C5H5ON3 (P-1): calculated and measured properties

Volume. Measurements give 9.55 Å³/atom (10 K, diffraction) and 9.62 Å³/atom (122 K, diffraction). Calculations give 9.586 Å³/atom with HSE06+D3(BJ), 8.998 Å³/atom with vdW-DF3-opt1, 9.338 Å³/atom with rVV10, 9.276 Å³/atom with r2SCAN+D3(BJ), 9.55 Å³/atom with HSE06+D3 and 9.169 Å³/atom with r2SCAN+rVV10.